| formula | symmetry | case | functional | result | expt. |
|---|---|---|---|---|---|
| SnCdCu2TeSe3 | Cm | - | HSE06+D3 | formation energy -0.39 eV per atom | - |
| alpha-arsenic(II) sulfide | - | - | HSE06 | theoretical least direct gap 2.48 eV; theoretical band gap with spin-orbit coupling 2.25 eV | band gap 2.4 eV (single crystal, photoconductivity threshold) |
| SrHf(AsO4)2 | C2/m | - | r²SCAN | formation energy -2.39 eV per atom | - |
| Ta2Zn3O8 | C2/c | - | r²SCAN | density 7.16 g/cm³; energy above competing phases -1 meV/atom; cohesive energy 5.75 eV/atom | - |
| Sn3In4O12 | P-1 | Co on the Sn site | the study of a defect (r2SCAN, against HSE06's band edges) | defect's formation energy in mid-gap, under the growth that favours it 1.51 eV | - |
| γ-GaSe | R3m | neutral Ga vacancy | r2SCAN+rVV10 | change of the net moment by a vacancy 0.00 μB | - |
| Ga7Au4Y3 | Immm | - | r²SCAN | volume 18.9 Å³ per atom | - |
| Al5Ca | P6/mmm | - | r²SCAN | volume 19.7 Å³ per atom | - |